DFT results

Q: What does M08-HX give for Zn2AsN3 (space group Cmc21, No. 36)?
A: The computed lowest direct band-gap energy E_dir is 6.332 eV.

Task: estimate the LDA result for wurtz-stannite Cu2CdSiS4 ([010] axis strained uniaxially by -1.5%).
Answer: computed lowest direct band-gap energy E_dir 0.958 eV
Experiment gives unstrained Cu2CdSiS4 (Pmn21) a band gap of 2.52 eV (powder, UV/Vis/NIR diffuse reflectance).

Task: estimate the HSE06@PBE result for L-Mg2NF.
Answer: computed lowest direct band-gap energy E_dir 3.568 eV

Task: estimate the r2SCAN+D3(BJ) result for Mg2Al2S2Se3 (space group P-3m1, No. 164).
Answer: computed lowest direct band-gap energy E_dir 2.158 eV

Q: What does r²SCAN give for FrScS2 (space group P63/mmc, No. 194) (with the lattice vectors of FrScSe2)?
A: The computed lowest direct band-gap energy E_dir is 2.319 eV.

Task: estimate the r2SCAN+SOC result for Rb2AuBr (space group Cmcm, No. 63).
Answer: computed lowest direct band-gap energy E_dir 0.587 eV

Q: What does LMBJ give for Ba3Sr4O7 (space group Immm, No. 71) ([001] axis strained uniaxially by -2.4%)?
A: The computed lowest direct band-gap energy E_dir is 4.166 eV.

Task: estimate the r2SCAN+D3(BJ) result for Ca2Al2Se5 (space group P-3m1) (+1% biaxial strain in the (0001) plane).
Answer: computed lowest direct band-gap energy E_dir 1.302 eV

Q: What does r²SCAN give for Rb2AsAgCl6 (space group Fm-3m, No. 225) (with the lattice vectors of Rb2ScAgCl6)?
A: The computed lowest direct band-gap energy E_dir is 2.578 eV.

Task: estimate the mBEEF result for K2NaInI4 (space group P2/m, No. 10) ([010] axis strained uniaxially by +0.75%).
Answer: computed lowest direct band-gap energy E_dir 3.533 eV

Task: estimate the PBEsol0 result for Ag2HgSnS2Se2 (space group Fmm2, No. 42) ((001) biaxial strain, ε = +1.2%).
Answer: computed lowest direct band-gap energy E_dir 1.093 eV

Q: What does PBEsol give for MgPbTi2O6 (space group Pmm2, No. 25)?
A: The computed lowest direct band-gap energy E_dir is 2.853 eV.

Task: estimate the rev-vdW-DF2 result for S (space group C2221, No. 20) ((001) biaxial strain, ε = -0.75%).
Answer: computed lowest direct band-gap energy E_dir 1.813 eV

Task: estimate the B3LYP+SOC result for LuNbS4 (space group C2/c, No. 15).
Answer: computed lowest direct band-gap energy E_dir 1.687 eV

Task: estimate the r2SCAN+D3(BJ) result for orthorhombic SiS2.
Answer: computed lowest direct band-gap energy E_dir 3.507 eV

Q: What does r2SCAN+SOC give for ordered Ga0.75Al0.25As0.25Sb0.5P0.25 (space group Pm, No. 6)?
A: The computed lowest direct band-gap energy E_dir is 0.634 eV.

Q: What does B3PW91 give for ordered CuAlSe0.5S1.5 (space group C2, No. 5)?
A: The computed lowest direct band-gap energy E_dir is 3.167 eV.

Task: estimate the r²SCAN result for CuScSi2O6 (space group R32, No. 155).
Answer: computed lowest direct band-gap energy E_dir 1.395 eV

Q: What does optB88-vdW give for Y3Sc2GaN6 (space group P4/mmm, No. 123) (with the lattice vectors of Y3Sc2InN6)?
A: The computed lowest direct band-gap energy E_dir is 0.273 eV.

Task: estimate the DD-r2SCANH result for BeMg3S2Se2 (space group R3m, No. 160).
Answer: computed lowest direct band-gap energy E_dir 4.735 eV

Task: estimate the r²SCAN result for baddeleyite-type TiO2 (space group P21/c) (+1.5% biaxial strain in the (001) plane).
Answer: computed lowest direct band-gap energy E_dir 2.753 eV
Measurements on unstrained TiO2 (anatase, I41/amd) find a smallest direct gap of 3.5 eV.

Q: What does r²SCAN give for BaSiF6 (space group Fm-3m) (+4.5% biaxial strain in the (001) plane)?
A: The computed lowest direct band-gap energy E_dir is 7.346 eV.

Q: What does GW (G₀W₀@r2SCAN) give for TlAlPAs (space group Cm, No. 8)?
A: The computed lowest direct band-gap energy E_dir is 0.891 eV.

Q: What does HSE06 give for Sr5CaO6 (space group C2/m, No. 12)?
A: The computed lowest direct band-gap energy E_dir is 4.951 eV.

Task: estimate the DSH result for CaO2 (space group Pna21, No. 33) ((001) biaxial strain, ε = -1%).
Answer: computed lowest direct band-gap energy E_dir 8.293 eV

Task: estimate the LDA result for BiSbV2O8 (space group P2, No. 3) ((100) biaxial strain, ε = +3%).
Answer: computed lowest direct band-gap energy E_dir 2.535 eV

Task: estimate the PBEsol result for CaZn7O8 (space group P3m1, No. 156) ((10-10) biaxial strain, ε = +2.25%).
Answer: computed lowest direct band-gap energy E_dir 0.917 eV

Task: estimate the PBEsol result for LT-TiPtGe ([110] axis strained uniaxially by +0.75%).
Answer: computed lowest direct band-gap energy E_dir 1.783 eV

Q: What does HSE03 give for CaFe2S4 (space group I4/m)?
A: The computed lowest direct band-gap energy E_dir is 2.565 eV, the directionally averaged hole effective mass (harmonic mean) is 1.161 mₑ, the Hill shear modulus is 14.40 GPa, the E_Hill is 33.87 GPa, the maximum local spin moment is 3.747 Bohr magnetons and the polycrystalline Poisson's ratio ν (Hill average) is 0.176.

Task: estimate the rVV10 result for RbHgInBr6 (space group P312) (on the lattice of CsHgInBr6) (remark: doubtful: a control may not isolate what it is meant to, or may not be quite as described).
Answer: computed lowest direct band-gap energy E_dir 1.972 eV

Q: What does PBEsol give for Cs2SrZnBi2 (space group P-4m2, No. 115)?
A: The computed lowest direct band-gap energy E_dir is 0.310 eV.

Q: What does TASK give for Cs2YbCl4 (space group I4/mmm, No. 139) ((001) biaxial strain, ε = +1.5%) (remark: 4f levels left out)?
A: The computed lowest direct band-gap energy E_dir is 7.842 eV.